First-principles data

According to r2SCAN, rhombohedral Sn5SSe2Te2 (space group R3m) (remark: doubtful: the gap is so narrow that the bands may be inverted) has an electron effective mass of 0.16 m0.
At the HISS+SOC level, tetragonal Nb2Pt (space group I4/mcm) (+1.6% (001) biaxial strain, out-of-plane dimension fixed) shows a DOS within ~0.2 eV of E_F of 0.547 states/eV per atom, a strain energy of 15.87 meV atom⁻¹ and an avg. in-plane stress (+ = tension) of 8.797 GPa.
At the r2SCAN+D4 level, beta-MgCl2 (space group P-3m1) shows a calculated minimum direct band gap of 6.455 eV. In the lab, MgCl2 (R-3m) shows a band gap of 7.5 eV (estimated from Cl K X-ray emission and absorption spectra).
According to LDA, orthorhombic RbKPdBr4 (space group Pmmm) ([001], [100] shear strain component = +2.25%) has a calculated minimum direct band gap of 1.105 eV.